{"formula": "zinc-blende Si₀.₅Ge₀.₅", "sg": "#216", "case": "(110) biaxial strain, ε = +0.8%", "xc": "DFT-PBEsol", "volumetric mass density [g/cm3]": 3.890, "average nearest-neighbor distance ⟨dNN⟩ [Å]": 2.404, "distance from germanium to the closest atom in its first coordination shell [Å]": 2.404, "longest Ge–neighbour distance in the first coordination sphere [Å]": 2.413, "lattice strain Δd/d0 of the (110) planes [%]": -0.360}
{"formula": "TaMnCoAl", "sg": "#216", "case": "ε_[110] = +0.75%, uniaxial", "xc": "DFT-PBE", "volumetric mass density [g/cm3]": 10.11, "average nearest-neighbor distance ⟨dNN⟩ [Å]": 2.571, "distance from cobalt to the closest atom in its first coordination shell [Å]": 2.570, "longest Co–neighbour distance in the first coordination sphere [Å]": 2.589, "mean transverse strain ε_trans [%]": -0.186}
{"formula": "L12 Pd₃Sn", "sg": "#221", "xc": "DFT-PBEsol", "volumetric mass density [g/cm3]": 11.57, "average nearest-neighbor distance ⟨dNN⟩ [Å]": 2.811, "lattice parameter a [Å]": 3.976, "average Pd-site bond length (12 nearest neighbors) [Å]": 2.811, "observed": "a = 3.97 Å (cubic (fcc))"}
{"formula": "α-silver gallium oxide", "sg": "#166", "xc": "DFT (r2SCAN)", "volumetric mass density [g/cm3]": 7.231, "average nearest-neighbor distance ⟨dNN⟩ [Å]": 2.024, "lattice parameter a [Å]": 2.991, "c-axis lattice parameter [Å]": 18.63, "average Ga-site bond length (6 nearest neighbors) [Å]": 1.999, "observed": "a = 2.991, c = 18.555 Å (3-layer polytype, powder XRD)"}
{"formula": "Pb5S4Te", "sg": "I-4m2", "xc": "DFT-PBEsol", "volumetric mass density [g/cm3]": 5.807, "average nearest-neighbor distance ⟨dNN⟩ [Å]": 2.859, "lattice parameter a [Å]": 4.758, "c-axis lattice parameter [Å]": 32.63, "average Pb-site bond length (4 nearest neighbors) [Å]": 2.889}
{"formula": "NbC", "sg": "P-6m2", "xc": "DFT-PBEsol", "volumetric mass density [g/cm3]": 7.675, "average nearest-neighbor distance ⟨dNN⟩ [Å]": 2.258, "lattice parameter a [Å]": 3.029, "c-axis lattice parameter [Å]": 2.856, "average Nb-site bond length (6 nearest neighbors) [Å]": 2.258, "observed": "NbC (Fm-3m): density = 7.78 g/cm³ (theoretical density)"}
{"formula": "ordered WSe₁.₅Te₀.₅", "sg": "#31", "xc": "PBE+D3(BJ)", "volumetric mass density [g/cm3]": 9.625, "average nearest-neighbor distance ⟨dNN⟩ [Å]": 2.568, "lattice parameter a [Å]": 3.333, "unit cell dimension b [Å]": 13.16, "c-axis lattice parameter [Å]": 5.760, "average W-site bond length (6 nearest neighbors) [Å]": 2.584}
{"formula": "BaSrSbCl", "sg": "#123", "xc": "DFT-PBEsol", "volumetric mass density [g/cm3]": 4.480, "average nearest-neighbor distance ⟨dNN⟩ [Å]": 3.265, "lattice parameter a [Å]": 4.618, "c-axis lattice parameter [Å]": 6.643, "average Sb-site bond length (6 nearest neighbors) [Å]": 3.284}
{"formula": "NbW₂C₃", "sg": "#187", "case": "P3m1 configuration, 33% heteroatomic pairs", "xc": "DFT (r2SCAN)", "volumetric mass density [g/cm3]": 11.08, "average nearest-neighbor distance ⟨dNN⟩ [Å]": 2.100, "lattice parameter a [Å]": 3.637, "c-axis lattice parameter [Å]": 12.99}
{"formula": "CdHg4S5", "sg": "R3m", "xc": "DFT-PBEsol", "volumetric mass density [g/cm3]": 7.034, "average nearest-neighbor distance ⟨dNN⟩ [Å]": 2.543, "lattice parameter a [Å]": 4.158, "c-axis lattice parameter [Å]": 50.86, "average S-site bond length (4 nearest neighbors) [Å]": 2.545}
{"formula": "lithium tantalate", "sg": "#221", "xc": "DFT-PBEsol", "volumetric mass density [g/cm3]": 6.443, "average nearest-neighbor distance ⟨dNN⟩ [Å]": 2.129, "lattice parameter a [Å]": 3.932, "average Li-site bond length (12 nearest neighbors) [Å]": 2.780, "observed": "LiTaO3 (3m, R3c): density = 7.45 g/cm³ (single crystal)"}
{"formula": "rhombohedral LAO", "sg": "#167", "xc": "DFT-PBEsol", "volumetric mass density [g/cm3]": 6.583, "average nearest-neighbor distance ⟨dNN⟩ [Å]": 2.016, "lattice parameter a [Å]": 5.353, "c-axis lattice parameter [Å]": 13.05, "average La-site bond length (3 nearest neighbors) [Å]": 2.482, "observed": "density = 6.532 g/cm³ (perovskite, from unit-cell volume), a = 3.79 Å (pseudo-cubic perovskite, single crystal, pseudo-cubic lattice parameter)"}
{"formula": "diphosphorus triselenide", "sg": "#14", "xc": "PBE+D3(BJ)", "volumetric mass density [g/cm3]": 4.254, "average nearest-neighbor distance ⟨dNN⟩ [Å]": 2.307, "lattice parameter a [Å]": 4.187, "unit cell dimension b [Å]": 9.679, "c-axis lattice parameter [Å]": 12.22, "lattice parameter β (conventional cell) [degrees]": 109.5}
{"formula": "CoNiSbI", "sg": "#156", "xc": "rev-vdW-DF2", "volumetric mass density [g/cm3]": 6.779, "average nearest-neighbor distance ⟨dNN⟩ [Å]": 2.535, "lattice parameter a [Å]": 3.741, "c-axis lattice parameter [Å]": 7.403, "average Sb-site bond length (4 nearest neighbors) [Å]": 2.553}
{"formula": "Bi₂SeTe₂", "sg": "#160", "xc": "rev-vdW-DF2", "volumetric mass density [g/cm3]": 7.653, "average nearest-neighbor distance ⟨dNN⟩ [Å]": 3.043, "lattice parameter a [Å]": 4.346, "c-axis lattice parameter [Å]": 29.94, "average Bi-site bond length (6 nearest neighbors) [Å]": 3.129, "observed": "Bi2SeTe2 (kawazulite, R-3m): density = 8.08 g/cm³ (calculated from X-ray cell)"}
{"formula": "HfZr2N3", "sg": "Cmmm", "xc": "DFT-PBEsol", "volumetric mass density [g/cm3]": 9.574, "average nearest-neighbor distance ⟨dNN⟩ [Å]": 2.255, "lattice parameter a [Å]": 4.535, "unit cell dimension b [Å]": 13.59, "c-axis lattice parameter [Å]": 4.535}
{"formula": "CdPtH₆", "sg": "#166", "xc": "PBE+D3(BJ)", "volumetric mass density [g/cm3]": 6.093, "average nearest-neighbor distance ⟨dNN⟩ [Å]": 1.726, "lattice parameter a [Å]": 7.524, "c-axis lattice parameter [Å]": 5.230, "first-shell ⟨d⟩ at the H site [Å]": 1.648}
{"formula": "BaSrPtO₄", "sg": "#107", "xc": "DFT-PBE", "volumetric mass density [g/cm3]": 7.501, "average nearest-neighbor distance ⟨dNN⟩ [Å]": 2.201, "lattice parameter a [Å]": 4.050, "c-axis lattice parameter [Å]": 13.07, "average Pt-site bond length (6 nearest neighbors) [Å]": 2.059}
{"formula": "L12 PdCu₃", "xc": "DFT-PBEsol", "volumetric mass density [g/cm3]": 10.08, "average nearest-neighbor distance ⟨dNN⟩ [Å]": 2.586, "lattice parameter a [Å]": 3.657, "average Pd-site bond length (12 nearest neighbors) [Å]": 2.586, "observed": "a = 3.65 Å (L1_2)"}
{"formula": "PdFe", "sg": "#166", "xc": "DFT-PBE", "volumetric mass density [g/cm3]": 9.698, "average nearest-neighbor distance ⟨dNN⟩ [Å]": 2.681, "lattice parameter a [Å]": 2.716, "c-axis lattice parameter [Å]": 13.05, "average Pd-site bond length (12 nearest neighbors) [Å]": 2.699}
{"formula": "Mg₁₀GeBi", "sg": "#5", "xc": "DFT-PBE", "volumetric mass density [g/cm3]": 3.171, "average nearest-neighbor distance ⟨dNN⟩ [Å]": 3.088, "unit cell dimension b [Å]": 5.488, "average Ge-site bond length (12 nearest neighbors) [Å]": 3.129}
{"formula": "silver", "xc": "DFT-PBE", "volumetric mass density [g/cm3]": 10.04, "average nearest-neighbor distance ⟨dNN⟩ [Å]": 2.933, "lattice parameter a [Å]": 4.147, "average Ag-site bond length (12 nearest neighbors) [Å]": 2.933, "observed": "density = 10.5 g/cm³ (bulk), a = 4.08 Å"}
{"formula": "SrMg2Al", "sg": "P4/mmm", "xc": "DFT-PBEsol", "volumetric mass density [g/cm3]": 2.564, "average nearest-neighbor distance ⟨dNN⟩ [Å]": 3.136, "lattice parameter a [Å]": 3.597, "c-axis lattice parameter [Å]": 8.167, "average Al-site bond length (8 nearest neighbors) [Å]": 2.990}
{"formula": "NbTa₂C₃", "sg": "#164", "xc": "DFT (r2SCAN)", "volumetric mass density [g/cm3]": 12.15, "average nearest-neighbor distance ⟨dNN⟩ [Å]": 2.228, "lattice parameter a [Å]": 3.161, "c-axis lattice parameter [Å]": 7.755, "average Nb-site bond length (6 nearest neighbors) [Å]": 2.248}
{"formula": "ordered Hf₀.₂₅Ti₀.₇₅Si", "sg": "#26", "xc": "DFT (r2SCAN)", "volumetric mass density [g/cm3]": 5.874, "average nearest-neighbor distance ⟨dNN⟩ [Å]": 2.494, "lattice parameter a [Å]": 3.667, "unit cell dimension b [Å]": 10.12, "c-axis lattice parameter [Å]": 6.621}
{"formula": "CaPdO₂", "sg": "#123", "xc": "DFT-PBEsol", "volumetric mass density [g/cm3]": 5.921, "average nearest-neighbor distance ⟨dNN⟩ [Å]": 2.135, "lattice parameter a [Å]": 4.000, "c-axis lattice parameter [Å]": 3.128, "average Ca-site bond length (4 nearest neighbors) [Å]": 2.539}
{"formula": "ordered Ba₀.₅Sr₀.₅Hf₀.₅Zr₀.₅O₃", "sg": "#216", "xc": "DFT-PBEsol", "volumetric mass density [g/cm3]": 6.890, "average nearest-neighbor distance ⟨dNN⟩ [Å]": 2.239, "lattice parameter a [Å]": 8.289, "average Zr-site bond length (6 nearest neighbors) [Å]": 2.080}
{"formula": "KBiF₄", "sg": "#65", "xc": "DFT-PBEsol", "volumetric mass density [g/cm3]": 4.403, "average nearest-neighbor distance ⟨dNN⟩ [Å]": 2.309, "lattice parameter a [Å]": 7.952, "unit cell dimension b [Å]": 8.213, "c-axis lattice parameter [Å]": 3.743, "average K-site bond length (6 nearest neighbors) [Å]": 2.623}
{"formula": "indium monosulfide", "sg": "#225", "xc": "DFT-PBEsol", "volumetric mass density [g/cm3]": 5.605, "average nearest-neighbor distance ⟨dNN⟩ [Å]": 2.792, "lattice parameter a [Å]": 5.583, "minimum pair distance r_min around In sites [Å]": 2.792, "observed": "InS (Pnnm): density = 5.18 g/cm³"}
{"formula": "Re₃V₃Pt₂", "sg": "#187", "xc": "DFT-PBEsol", "volumetric mass density [g/cm3]": 16.23, "average nearest-neighbor distance ⟨dNN⟩ [Å]": 2.637, "lattice parameter a [Å]": 5.502, "c-axis lattice parameter [Å]": 4.300, "average V-site bond length (12 nearest neighbors) [Å]": 2.703}
{"formula": "titanium orthosilicate", "sg": "#22", "xc": "DFT-PBE", "volumetric mass density [g/cm3]": 2.284, "average nearest-neighbor distance ⟨dNN⟩ [Å]": 1.694, "lattice parameter a [Å]": 5.009, "unit cell dimension b [Å]": 10.23, "c-axis lattice parameter [Å]": 15.89, "average Ti-site bond length (4 nearest neighbors) [Å]": 1.817}
{"formula": "B2 CdY", "sg": "Pm-3m", "xc": "DFT (r2SCAN)", "volumetric mass density [g/cm3]": 6.410, "average nearest-neighbor distance ⟨dNN⟩ [Å]": 3.236, "lattice parameter a [Å]": 3.736, "average Cd-site bond length (8 nearest neighbors) [Å]": 3.236, "observed": "a = 3.719 Å (diffraction)"}